First-principles data

According to MACE-MPA-0+D3(BJ) (machine-learned potential), BiSb3Zr4O14 [R-3m] has an E<sub>f</sub> of -2.47 eV/atom.
According to r2SCAN, MgZn2S3 [Cm] (Cm order) has a volume per atom of 20.5 Å3/atom.
At the PBEsol level, AgH<sub>4</sub>Na<sub>3</sub>O<sub>4</sub> [Cm] (-0.75% strain applied along the [010] axis) (remark: doubtful) shows a hole effective mass m<sub>h</sub>* harmonically averaged over directions of 2.646 m_e.
At the MACE-MPA-0 (machine-learned potential) level, Ge<sub>2</sub>N<sub>4</sub>Si [Imma] shows an E<sub>f</sub> of -0.34 eV/atom.
At the r2SCAN level, GeMg<sub>2</sub>O<sub>6</sub>Ti [R3] (at 10 GPa) shows a volume per atom of 9.5 Å3/atom.
At the r2SCAN level, a free-standing 2D crystal of NbS<sub>2</sub>Te<sub>2</sub>Zr (in-plane ε<sub>xx</sub> = ε<sub>yy</sub> = +2.4%) shows a DOS within ~0.2 eV of E<sub>F</sub> of 0.585 states/eV per atom, an energy difference ΔE with respect to the unstrained lattice of 9.865 meV per atom and an avg. in-plane σ<sub>2D</sub> (tension > 0) of 1.715 N/m.
At the SCAN level, CNb [P-6m2] (in the NbN lattice) shows a DOS within ~0.2 eV of E<sub>F</sub> of 0.709 states/eV per atom and an average Fermi velocity of 4.202 10⁵ m/s.
According to GFN1-xTB (tight binding), CGe<sub>2</sub>Si<sub>9</sub> [P3m1] has a volume per atom of 20.5 Å3/atom.
At the PBE level, HoMn6Sn4Ge2 [P6/mmm] shows a volume per atom of 16.5 Å3/atom.
According to CHGNet 0.3.0 (machine-learned potential), Mg2Si [Fm-3m] has a v<sub>L</sub> (polycrystal) of 5.851 km s⁻¹, a polycrystalline shear wave velocity of 2.003 km s⁻¹ and a θ<sub>D</sub> from the mean sound velocity of 244.1 K. Measurements on Mg2Si (Fm-3m) find a Debye temperature of 570 K (from elastic constants, resonant ultrasound).
According to PBE, H<sub>2</sub>NaO<sub>2</sub>Rb [Pm] ((001) plane strained biaxially by +2%) has a volume per atom of 17.8 Å3/atom.
According to GFN1-xTB (tight binding), O<sub>8</sub>SiTi<sub>3</sub> [C2/m] ((001) plane strained biaxially by +1%) has an energy difference ΔE with respect to the unstrained lattice of 1.877 meV per atom and an average in-plane stress (σ<sub>xx</sub> + σ<sub>yy</sub>)/2 (tensile > 0) of 3.367 GPa.
According to PBEsol, Sc3Zn [Pm-3m] has a DOS within ~0.2 eV of E<sub>F</sub> of 1.371 states/eV per atom, an average Fermi velocity of 1.809 10⁵ m/s, a Voigt–Reuss–Hill shear modulus of 37.73 GPa, an isotropic Young's modulus in the Voigt–Reuss–Hill (VRH) scheme of 94.67 GPa, a single-crystal elastic constant C11 of 104.4 GPa and a single-crystal elastic constant C12 of 44.17 GPa.
At the PBE level, InPb<sub>4</sub>PdY<sub>2</sub> [P4/mmm] shows a DOS within ~0.2 eV of E<sub>F</sub> of 0.530 states/eV per atom.
According to PBEsol+SOC, MoS<sub>2</sub>Se<sub>6</sub>W<sub>3</sub> [Pm] has a hole effective mass m<sub>h</sub>* harmonically averaged over directions of 0.815 m_e.
At the PET-MAD-S 1.6 (machine-learned potential) level, NZr [P6<sub>3</sub>/mmc] shows a volume per atom of 12.6 Å3/atom. In experiments on NZr (Fm-3m), the volume is 11.99 Å³/atom (diffraction).
At the PBE+D3(BJ) level, Al4TeSeS2 [P3m1] (remark: without LO-TO splitting) shows a highest optical phonon frequency at Γ of 467 1/cm.
At the LDA level, CaO<sub>6</sub>SrZr<sub>2</sub> [P4/mmm] shows a volume per atom of 13.7 Å3/atom.
According to PBEsol, KLaMn<sub>2</sub>O<sub>6</sub> [P4/mmm] (antiferromagnetic order between adjacent (001) planes) has a highest spin moment of any atom of 2.494 Bohr magnetons and an energy difference ΔE with respect to the ferromagnetically initialised state of -136.2 meV per Mn atom.
At the PBE+D3(BJ) level, Se<sub>7</sub>TeW<sub>4</sub> [P3m1] shows a cell length a of 3.307 Å, a c-axis lattice parameter of 25.82 Å, a density of 9.614 g/cc, an average distance from each atom to its closest neighbor of 2.553 Å, a shortest Te nearest-neighbour distance of 2.707 Å and a maximum first-shell Te–neighbour separation r<sub>max</sub> of 2.707 Å.
At the HSE06@PBE level, CdMgO<sub>6</sub>Zn<sub>4</sub> [P3m1] ((0001) plane strained biaxially by +0.8%) shows a calculated direct gap E<sub>g</sub>,dir of 1.905 eV.
At the WC level, cubic BaO<sub>3</sub>Zr [Pm-3m] shows a volume per atom of 14.7 Å3/atom. Experimentally, it has a volume of 14.73 Å³/atom (diffraction).
At the PBEsol level, L10 GaTi (+2.4% (001) biaxial strain, out-of-plane dimension fixed) (remark: without LO-TO splitting) shows a highest optical phonon frequency at Γ of 252 1/cm.
At the PBE level, GaAlSb2 [P3m1] shows a bulk modulus of 46 GPa.
At the MACE-MPA-0 (machine-learned potential) level, Mg<sub>2</sub>O<sub>6</sub>SiTi [R3] shows a volume per atom of 9.8 Å3/atom.
At the MACE-MPA-0 (machine-learned potential) level, Pb2TeSe5 [C2/c] shows a bulk modulus of 30 GPa.
According to PBEsol, LaLuO3 [Pnma] (at 4 GPa) has a volume per atom of 14.1 Å3/atom.
At the PBEsol level, In4Ga2SbAs5 [C2] shows an E<sub>f</sub> of -0.19 eV/atom.
At the r²SCAN+rVV10 level, HfZrTi2W8 [P3m1] shows a calculated band-gap energy of 0.00 eV.
According to PET-OMat-S (machine-learned potential), CdSe<sub>5</sub>Zn<sub>4</sub> [I-4m2] (+0.8% strain applied along the [110] axis) has a volume per atom of 24.9 Å3/atom.
According to PBE, O<sub>6</sub>SnSr<sub>2</sub>Zr [I4/m] has a volume per atom of 13.9 Å3/atom.
At the PBEsol level, B2 RuZr [Pm-3m] shows a DOS within ~0.2 eV of E<sub>F</sub> of 0.302 states/eV per atom and an average Fermi velocity of 6.309 10⁵ m/s.